PET-OMat-S (machine-learned potential) gives Ir₂Ta [Cmcm] a heat of formation of -0.60 eV/atom.
r2SCAN gives Cd₂HgMgTe₄ [P3m1] (P3m1 order with 30% unlike pairs) a heat of formation of -0.59 eV/atom.
PBE+U gives LiNaO₇V₃ [Fmmm] a heat of formation of -2.45 eV/atom.
PET-OMAD-S (machine-learned potential) predicts that CMgMoNb [P-3m1] has a heat of formation of -0.18 eV/atom.
PET-OMAD-S (machine-learned potential) predicts that Be₂PbSb₄Sn [I-4] has a heat of formation of 0.09 eV/atom.
HSE06 predicts that Zr2CdC [P63/mmc] has a heat of formation of -0.66 eV/atom.
r2SCAN predicts that RuSc₄ [I4/m] has a heat of formation of -0.31 eV/atom.
PET-OMat-S (machine-learned potential) gives AlTa₅ [C2/m] a heat of formation of -0.05 eV/atom.
SOGGA predicts that CoRu₂Ta [Pmm2] has a heat of formation of -0.19 eV/atom.
RPA@r2SCAN gives CGaV₂ [P6₃/mmc] a heat of formation of -0.56 eV/atom.
r2SCAN gives dinickel orthosilicate (Ni₂SiO₄) [Fd-3m] a heat of formation of -1.99 eV/atom. Experiment gives it a formation enthalpy of -1390 kJ/mol, or -2.058 eV/atom (powder, 298.15 K).
PET-MAD-S 1.6 (machine-learned potential) gives N₂Sn₃Zn [P6₃/mmc] a heat of formation of 0.45 eV/atom.